Computed values

| crystal | space group | method | calculated E_gap [eV] | expt. |
|---|---|---|---|---|
| cubic Sc₆In₂CN | No. 225 | WC | 0.0 | - |
| orthorhombic Hf₃TiO₈ | No. 38 | PW91 | 2.7 | - |
| GaAlO3 | R32 | GW (G0W0@PBE) | 6.3 | GaAlO3 (alloy, R-3c): band gap = 6.45 eV (film, XPS energy-loss onset) |
| tetragonal Fe₃PtPd | No. 99 | r²SCAN | 0.0 | - |